DFT results

trigonal CaMg$_{2}$(PO$_{4}$)$_{2}$ [P-3, #147] by r²SCAN => ΔH$_{f}$ -2.92 eV/atom
orthorhombic Y$_{3}$Cu$_{4}$Ge$_{4}$ [Immm, #71] by r²SCAN => ΔH$_{f}$ -0.69 eV/atom
rhombohedral La$_{2}$Al$_{17}$ [R-3m, #166] by r²SCAN => ΔH$_{f}$ -0.18 eV/atom
orthorhombic NaGdTiO$_{4}$ [Pbcm, #57] by r2SCAN+U => ΔH$_{f}$ -3.25 eV/atom
cubic Mn$_{7}$Fe [Im-3m, #229] by r²SCAN => ΔH$_{f}$ 0.05 eV/atom
Ni8Ir [I4/mmm] by r²SCAN => ΔH$_{f}$ 0.01 eV/atom
CaLa2Se4 [I-42d] by HSE06 => ΔH$_{f}$ -2.26 eV/atom
BiInO3 [Pnma] by r2SCAN+rVV10 => ΔH$_{f}$ -1.60 eV/atom
Ni3In2S2 [R-3m] by r²SCAN => ΔH$_{f}$ -0.49 eV/atom
tetragonal CoBe$_{3}$ [I4/mmm, #139] by r²SCAN => ΔH$_{f}$ -0.22 eV/atom
orthorhombic V$_{2}$Rh$_{5}$Si [Pbam, #55] by r²SCAN => ΔH$_{f}$ -0.59 eV/atom
LiCdSb [P63/mmc] by r²SCAN => ΔH$_{f}$ -0.30 eV/atom
LaMgAg [P-62m] by r²SCAN => ΔH$_{f}$ -0.27 eV/atom
orthorhombic Fe$_{5}$B$_{6}$ [Cmmm, #65] by r²SCAN => ΔH$_{f}$ -0.19 eV/atom
monoclinic Fe$_{5}$SiO$_{8}$ [P2$_{1}$/c, #14] by r2SCAN+U => ΔH$_{f}$ -1.91 eV/atom
cubic ScNi$_{3}$ [Pm-3m, #221] by r²SCAN => ΔH$_{f}$ -0.36 eV/atom
orthorhombic Ba$_{2}$CuGeSi$_{2}$ [Fmmm, #69] by r²SCAN => ΔH$_{f}$ -0.53 eV/atom
monoclinic CuCdAlTe$_{3}$ [Cm, #8] by r2SCAN+rVV10 => ΔH$_{f}$ -0.42 eV/atom
rhombohedral LiAsTeO$_{6}$ [R3, #146] by r²SCAN => ΔH$_{f}$ -1.26 eV/atom
tetragonal In$_{4}$GeS$_{3}$ [I4/mmm, #139] by r²SCAN => ΔH$_{f}$ -0.44 eV/atom
cubic ScTe (scandium monotelluride) [Fm-3m, #225] by r²SCAN => ΔH$_{f}$ -1.26 eV/atom
tetragonal BaSrMgTeO$_{6}$ [P4/nmm, #129] by r²SCAN => ΔH$_{f}$ -2.53 eV/atom
Ge3Te4 [R-3m] by r²SCAN => ΔH$_{f}$ -0.01 eV/atom
NaMgF3 [Cmcm] by r²SCAN => ΔH$_{f}$ -3.48 eV/atom; vs experimental value: NaMgF3 (Pnma): formation enthalpy = -1716 kJ/mol (298 K)